First-principles data

| Compound | Space group | measured | Method | Result |
|---|---|---|---|---|
| LaAuO3 | Ama2 | LaAuO3 (Pbcm): volume = 15.02 Å³/atom (diffraction) | optB88-vdW | V/N 15.5 Å3/atom |
| Li2CdSiS2Te2 | C2 | - | r²SCAN | electron effective mass 0.23 m₀ |